DFT results

We ran HSE12s on the Hf₄C₂AsTe(112̄0) surface (P6̄m2) (3.4 Å film) and found that its computed band gap is 0.00 eV.

We ran rev-vdW-DF2 on Pt9CuSn2 (P4/mmm) and found that its density of states within about 0.4 eV of the Fermi level is 0.754 states/eV per atom.

We ran HSE06 on the MgYRh(101̄0) surface (P6̄2m) (18.8 Å film) and found that its density of states within about 0.2 eV of the Fermi level is 0.432 states/eV per atom.

We ran HSE06 on a lead-on-silicon substitution (site 2 of 2) in ordered Sn₀.₂₅Si₀.₂₅Ge₀.₅ (C222) (16.7% Pb) and found that its lattice constant a is 5.900 Å, its lattice constant b is 17.58 Å, its lattice constant c is 5.906 Å, its mean distance from the doped site to its 4 nearest neighbours is 2.646 Å and its change in volume per atom is 3.413 %.

We ran SevenNet-0 (machine-learned potential) on a neutral Au-on-Ni antisite in Ni4AuS8 (F-43m) (26-atom cell, from the pure elements) and found that its defect formation energy is 1.72 eV.

We ran PET-OMat-S (machine-learned potential) on Co3Ga4 (R-3m) and found that its lowest optical phonon at the zone centre (negative if imaginary) is 105.8 cm⁻¹.

We ran MACE-MPA-0 (machine-learned potential) on a neutral C interstitial in Mg3Y3IrCuZn (P3) (27-atom cell, from the pure elements) and found that its defect formation energy is 0.95 eV.

When neutral interstitial fluorine in HfTiSnS₆ (Cm) (27-atom cell, from the pure elements) is calculated with LDA (remark: doubtful: it includes the strain energy of another functional's geometry), the defect formation energy is -2.76 eV.

We ran PET-OMat-S (machine-learned potential) on Ag₁₂CuAu (Cmmm) and found that its volume is 17.4 Å³/atom.

When the LaSbP₂(010) surface (Cm) (11.9 Å film) is calculated with HSE06 (remark: doubtful: the cells may differ in a second way, such as a distortion that only some of them made, so their differences needn't come from the stated change), the computed band gap is 0.39 eV.

When the CoV(101̄0) surface (P6₃/mmc) (4.1 Å film) is calculated with PBEsol, the work function is 4.57 eV.

Measurements on undoped MgSiAs2 (I-42d) find a band gap of 1.83 eV. When a ruthenium-on-magnesium substitution in chalcopyrite MgSiAs₂ (I4̄2d) (1 in 10) is calculated with DD-r²SCANH, the computed widest gap near the Fermi level is 1.289 eV, the computed gap between filled and empty levels is 1.289 eV, the net spin moment of the cell is 2 μB and the largest spin moment on one atom is 1.276 μB.

When ordered Bi₂Se₀.₅Te₂.₅ (C2/m) is calculated with PBEsol, the energy of formation is -0.15 eV/atom.

We ran GW (G0W0@r²SCAN) on Mg2AsP7 (P1) and found that its median energy of the optical transitions is 5.327 eV.

We ran r²SCAN on NiCu₄Al₅ (P4/mmm) and found that its lattice constant a is 2.950 Å, its lattice constant c is 14.53 Å, its density is 5.878 g/cm³, its mean distance to the nearest neighbour is 2.529 Å and its shortest distance between two atoms is 2.489 Å.

When a (001) film of CaRuO3 (about 8 Å thick, with S for the outermost O) is calculated with optPBE-vdW, the work function is 4.80 eV.